Computed values

Task: estimate the r²SCAN result for GeSiO4 (space group I-4).
Answer: volume 15.3 Å³ per atom

Q: What does r²SCAN give for a Sc₈Sb₄Se₃(001) slab (space group #12)?
A: The surface energy per unit area is 0.50 J m⁻².

Q: What does HSEsol give for rhombohedral BaTiO₃ (space group #160)?
A: The calculated bandgap energy is 3.86 eV.
In experiments on BaTiO3 (perovskite), the band gap is 3.2 eV (approximate, undoped).

Q: What does a search for surface states (r2SCAN+rVV10) give for CuCdGaS3 (space group Cm)?
A: The calculated extent of unoccupied surface states into the band gap is 0.00 eV, the calculated extension of filled surface states into the gap from the valence band edge is 0.00 eV and the calculated portion of the bandgap spanned by surface states is 0.00 eV.

Task: estimate the r2SCAN+rVV10 result for AgCuMgSiTe₄ (space group #82).
Answer: magnetization M 0.00 Bohr magnetons per atom

Task: estimate the r²SCAN result for RbScO₂ (space group #194).
Answer: self-trapped hole level depth 1.50 eV and E_ST (hole) 0.49 eV

Task: estimate the DD-r2SCANH result for ScAlCO (space group #166).
Answer: difference between the lowest direct and fundamental band gaps (E_dir − E_g) in DD-r2SCANH 1.06 eV

Q: What does QSGW give for ZnBeGe₂N₄ (space group #7)?
A: The minimum direct band gap (QSGW) is 5.02 eV.

Task: estimate the r2SCANh result for Sr7Mg16NiP16 (space group Cm).
Answer: formation enthalpy -1.06 eV atom⁻¹

Task: estimate the r²SCAN result for a B2 ScPt(110) slab (space group #221).
Answer: surface energy per unit area 1.27 J m⁻²

Task: estimate the r2SCAN+rVV10 result for Nd₃GeTe₂ (space group #70).
Answer: formation enthalpy -1.58 eV atom⁻¹

Task: estimate the r²SCAN result for HgIn₄As₄Se (space group #160).
Answer: formation enthalpy -0.37 eV atom⁻¹

Q: What does r²SCAN give for CsInF3 (space group Fm-3m)?
A: The magnetization M is 0.00 Bohr magnetons per atom.

Q: What does r²SCAN give for Au4ZnIn2Sn3 (space group P3m1)?
A: The formation enthalpy is -0.17 eV atom⁻¹.

Task: estimate the r²SCAN result for CuSi₂₃O₄₈ (space group #5).
Answer: shear elastic modulus 39 GPa and modulus of elasticity in tension 87 GPa

Task: estimate the r²SCAN result for Co4Cd (space group I4/m).
Answer: largest local moment 2.02 μ_B, saturation magnetic polarisation J_s 1.40 T, unsigned degree of spin polarisation at E_F 65 % and energy advantage of parallel spin alignment over the best alternative arrangement 68 meV per magnetic atom

Q: What does r²SCAN give for monoclinic MgWO₄?
A: The ρ is 6.89 g/cc, the energy above the convex hull of competing phases is -99 meV per atom and the crystal binding energy relative to isolated atoms is 6.16 eV atom⁻¹.
When it is measured, the density is 6.89 g/cm³.

Q: What does r²SCAN give for Bi8In4Nb3TcO28 (space group P1)?
A: The bulk modulus is 91 GPa.

Task: estimate the a learned potential, at 300 K with vibrations, on a structure that the potential relaxed and DFT didn't result for FeB-type HfSi (space group Pnma).
Answer: volume at 300 K from a machine-learned potential including vibrational effects 17.07 Å³ per atom
In the lab, it shows a volume of 16.97 Å³/atom (diffraction).

Task: estimate the r²SCAN result for Mg₂HgSe₃ (space group #9).
Answer: hydrogenic donor ionization energy E_D 27.5 meV, hydrogenic donor radius 25.9 Å and static dielectric constant for point-charge screening 10.2

Task: estimate the r²SCAN result for Cs6CdSe4 (space group P63mc).
Answer: hydrogenic donor ionization energy E_D 107.9 meV, hydrogenic donor radius 9.1 Å and static dielectric constant for point-charge screening 7.9

Task: estimate the HSE06 result for olivine-type Cd₂GeO₄.
Answer: calculated bandgap energy 2.83 eV
As measured, it has a band gap of 3.15 eV (powder, photoelectrolysis spectra).

Task: estimate the HSE06 result for Li₂HfSe₃ (space group #12).
Answer: calculated minimum direct band gap 2.05 eV and calculated band gap including spin-orbit coupling 1.79 eV

Q: What does r²SCAN give for LiPdBi (space group I4mm)?
A: The ρ is 9.55 g/cc, the energy above the convex hull of competing phases is 55 meV per atom, the crystal binding energy relative to isolated atoms is 3.06 eV atom⁻¹ and the total DOS at the Fermi energy is 0.35 per eV per atom.

Task: estimate the r2SCAN, without spin-orbit coupling, over all directions result for wurtz-stannite Cu₂ZnSiS₄.
Answer: electron band mass 0.28 m_0

Task: estimate the r²SCAN result for KBa₇W₈O₃₂ (space group #82).
Answer: ρ 6.14 g/cc, energy above the convex hull of competing phases 37 meV per atom, crystal binding energy relative to isolated atoms 6.29 eV atom⁻¹ and total DOS at the Fermi energy 0.37 per eV per atom

Task: estimate the r²SCAN result for a Ca₃MgGe₂O₈(001) slab (space group #14).
Answer: valence band maximum below the vacuum level 6.14 eV

Q: What does r²SCAN give for Ti₄NbN₄ (space group #87)?
A: The shear elastic modulus is 155 GPa and the modulus of elasticity in tension is 389 GPa.

Task: estimate the RPBE result for the (114) surface of MgRhSn4 (space group I4/mcm).
Answer: work function Φ 3.92 eV

Task: estimate the HSE06 result for Li3Ta7O19 (space group P63/m).
Answer: formation enthalpy -2.81 eV atom⁻¹

Task: estimate the r²SCAN result for CaMg₆Zn₂ (space group #123).
Answer: magnetization M 0.00 Bohr magnetons per atom

Q: What does r²SCAN give for a CaZn₁₁(110) slab (space group #141)?
A: The work function Φ is 3.93 eV.